| Crystal | Symmetry | Theory | Result | lab value |
|---|---|---|---|---|
| chalcopyrite ZnSnAs2 | I-42d | r2SCAN+D3 | isotropic shear modulus 36.2 GPa; effective isotropic Young modulus Y 91.5 GPa; polycrystalline Poisson's ratio ν 0.265; single-crystal elastic constant C11 96.0 GPa; single-crystal elastic constant C12 49.4 GPa; single-crystal elastic constant C13 48.9 GPa | Young's modulus 98 GPa |
| orthorhombic AlO(OH) | Pmn21 | vdW-DF2 | isotropic shear modulus 100 GPa; effective isotropic Young modulus Y 232 GPa; polycrystalline Poisson's ratio ν 0.154; single-crystal elastic constant C11 384 GPa; single-crystal elastic constant C12 68.7 GPa; single-crystal elastic constant C13 105 GPa | shear modulus 145.2 GPa (single crystal, Brillouin scattering) |
| cubic Eu | Im-3m | HSE06+D3 | isotropic shear modulus 10.8 GPa; effective isotropic Young modulus Y 25.7 GPa; polycrystalline Poisson's ratio ν 0.193 | Eu (bcc, Im-3m): shear modulus 7.9 GPa (300 K), Young's modulus 18.2 GPa (298 K), Poisson's ratio 0.152 |
| tetragonal TiBe12 | - | revTPSS | isotropic shear modulus 140 GPa; effective isotropic Young modulus Y 309 GPa; polycrystalline Poisson's ratio ν 0.0986; single-crystal elastic constant C11 364 GPa; single-crystal elastic constant C12 -2.9 GPa; single-crystal elastic constant C13 30.7 GPa | shear modulus 128 GPa (D2b), Young's modulus 282 GPa (D2b), Poisson's ratio 0.099 (D2b) |
| Cr2AlC MAX phase | P63/mmc | revPBE+D3 | isotropic shear modulus 150 GPa; effective isotropic Young modulus Y 357 GPa; polycrystalline Poisson's ratio ν 0.195; single-crystal elastic constant C11 384 GPa; single-crystal elastic constant C12 75.8 GPa; single-crystal elastic constant C13 112 GPa | shear modulus 121 GPa (ceramic), Young's modulus 285 GPa (ceramic), Poisson's ratio 0.2 |
| chalcopyrite AgGaS2 | I-42d | HSE06+D3 | isotropic shear modulus 20.2 GPa; effective isotropic Young modulus Y 55.6 GPa; polycrystalline Poisson's ratio ν 0.374; single-crystal elastic constant C11 95.9 GPa; single-crystal elastic constant C12 65.3 GPa; single-crystal elastic constant C13 64.4 GPa | shear modulus 19 GPa, Young's modulus 52 GPa, Poisson's ratio 0.37, C11 86.5 GPa (chalcopyrite), C12 56 GPa (average of published measurements), C13 59.2 GPa (tetragonal, single crystal, 298 K) |
| rhombohedral Ca2N | R-3m | LDA | isotropic shear modulus 16.8 GPa; effective isotropic Young modulus Y 44.1 GPa; polycrystalline Poisson's ratio ν 0.312; single-crystal elastic constant C11 112 GPa; single-crystal elastic constant C12 31.7 GPa; single-crystal elastic constant C13 7.3 GPa | - |
| orthorhombic NdScO3 | Pnma | BLYP | isotropic shear modulus 78.1 GPa; effective isotropic Young modulus Y 200 GPa; polycrystalline Poisson's ratio ν 0.278; single-crystal elastic constant C11 260 GPa; single-crystal elastic constant C12 102 GPa; single-crystal elastic constant C13 107 GPa | - |